crystal  space group  experiment  functional  remark  enthalpy of formation [eV per atom]
MgZnTe₂  No. 115  -  PET-OMAD-S (machine-learned potential)  -  -0.60
Pb₃ZnSSe₃  No. 160  -  LDA  doubtful: it includes the strain energy of another functional's geometry  -0.35
In₂TlAlSb₄  No. 115  -  revTPSS  doubtful: it includes the strain energy of another functional's geometry  0.03
InScAl₂Sb₄  No. 25  -  revPBE  -  -0.23
Li₃AuH₄O₄  No. 8  -  GGA-PBE  doubtful: it includes the strain energy of another functional's geometry  -1.22
T1-phase sodium niobate  No. 63  NaNbO3 (orthorhombic, Pbcm): formation enthalpy = -1287 kJ/mol (298 K)  LAK  doubtful: it includes the strain energy of another functional's geometry  -2.70
GeSi₉  No. 160  -  GGA-PBEsol  -  0.01
Ti2HfCN2  P3m1  -  GGA-PBE  -  -1.47
Ti5Nb  Pmm2  -  GGA-PBE  doubtful: it includes the strain energy of another functional's geometry  0.04
SmMn₆Sn₆  No. 191  -  GGA-PBE  -  -0.12
Al4P3As  Cm  -  PET-OMAD-S (machine-learned potential)  -  -0.53
HfPb₅C₃Ge₃  No. 156  -  LDA  doubtful: it includes the strain energy of another functional's geometry  1.00
Na₂BiPO₆  No. 148  -  GGA-PBEsol  -  -1.46
MnCr₂Te₄  No. 12  -  MACE-MPA-0 (machine-learned potential)  -  -0.23
MnNiF₄  No. 65  -  GGA-PBEsol  -  -1.98
YC₆  No. 221  -  r²SCAN  -  2.08
MoFeB  No. 69  -  r²SCAN  doubtful: it includes the strain energy of another functional's geometry  -0.14
Ga₃As₂Sb  No. 119  -  GGA-PBE  -  -0.25
In₂GaP₂As  No. 156  -  WC  -  -0.22
Ni₈Ge₃Si  No. 187  -  GGA-PBEsol  -  -0.39
K₂FeNiF₆  No. 55  -  PBE+U  -  -2.74
SnGeSi₂O₈  No. 35  -  GGA-PBEsol  -  -2.13
NiPtAsI  P3m1  -  SevenNet-0 (machine-learned potential)  -  -0.08
Ga₂In₃YN₆  No. 38  -  PET-OMAD-S (machine-learned potential)  -  -0.22
Sc₃In₂AlN₆  No. 8  -  SevenNet-l3i5+D3(BJ) (machine-learned potential)  -  -1.16
W₄Se₅Te₃  No. 156  -  PBE+D3(BJ)  -  -0.35
Pr₃Fe₈B₆  No. 69  -  GGA-PBE  -  -0.26
gamma-silver sulfide iodide  -  -  PET-MAD-S 1.6 (machine-learned potential)  -  -0.23
Ba₂TiPbO₆  No. 123  -  r²SCAN  -  -2.63
Pb₂SnTiO₆  No. 99  -  GGA-PBEsol  doubtful: it includes the strain energy of another functional's geometry  -1.90
tetragonal perovskite calcium manganite  -  CaMnO3 (Pnma): formation enthalpy = -1238 kJ/mol (powder)  GGA-PBEsol  -  -2.40
Ge₃Hf₃N₈  No. 9  -  r²SCAN  -  -0.89